Simulation summary

Task: estimate the DFT (r2SCAN) result for rock-salt CaO (Fm-3m) (at 8 GPa).
Answer: lattice parameter a 4.700 Å, density ρ 3.588 g/cc, mean distance to the closest neighbouring atom 2.350 Å, d_min(Ca–first shell) 2.350 Å, longest Ca–X distance (X = first-shell neighbor) 2.350 Å and ΔV/V0 -5.828 %
Experimentally, CaO (Fm-3m) at ambient pressure has a = 4.81 Å (powder, X-ray diffraction). Experimentally, CaO (cubic, Fm-3m) at ambient pressure has a density of 3300 kg/m³ (293 K).

Q: What does hybrid DFT (HSE06) give for AlPd7 (Fm-3m, #225) (remark: doubtful: it includes the strain energy of another functional's geometry)?
A: The ΔHf is -0.4 eV atom⁻¹.

Task: estimate the r2SCAN+D3(BJ) result for VReS3Te (P3m1, #156).
Answer: elastic modulus C13 9.86 GPa, elastic modulus C33 54.35 GPa, elastic modulus C44 12.86 GPa, maximum site-projected spin moment 0.878 μB and ν_VRH 0.306

Q: What does DFT (PBEsol) give for tetragonal zircon bismuth orthovanadate (remark: doubtful: two programs disagree under PBEsol)?
A: The static εr is 39.
As measured, BiVO4 (C2/c) has a static permittivity of 68 (ceramic, microwave frequency).

Task: estimate the DFT (LDA) result for FeRuRhGe (F-43m).
Answer: ΔHf -0.2 eV atom⁻¹

Task: estimate the DFT (LDA) result for KNaO (Cmce).
Answer: effective mass of electrons 0.36 m_e

Q: What does PBEsol+D3(BJ) give for cinnabar-type mercury(II) selenide (biaxial ε∥ = +3%, (11-20) plane)?
A: The volume is 25 Å^3/atom.
In the lab, unstrained HgSe (F-43m) shows a volume of 28.15 Å³/atom (diffraction).

Task: estimate the DFT (r2SCAN) result for ordered Mg0.5Zn0.5O (P-4m2, #115) (4.5 GPa).
Answer: ΔV/V0 -2.980 %

Q: What does HSE06+D3 give for ClI (P2_1/c, #14) (remark: without LO-TO splitting)?
A: The ω_max(Γ) is 355 cm^-1.

Q: What does r2SCAN+D3(BJ) give for ScAg2NaCl6 (R-3, #148) (-1% axial strain in the [1-100] direction)?
A: The one-third of the trace of the high-frequency dielectric tensor is 3.451 and the n∞ (orientational average) is 1.858.

Task: estimate the DFT (PBEsol) result for AuSr2P (R-3m, #166).
Answer: hole conductivity effective mass (directional harmonic mean) 0.603 m_e, G_Hill 18.86 GPa, VRH-averaged elastic modulus E 47.99 GPa, total energy with respect to the Fm-3m structure 59.53 meV per atom and ν_VRH 0.272

Q: What does r2SCAN+SOC give for TaPd2 (Immm) (-0.75% uniaxial strain along [001])?
A: The volume is 15 Å^3/atom.
Experimentally, unstrained TaPd2 (Immm) has a volume of 15.36 Å³/atom (diffraction).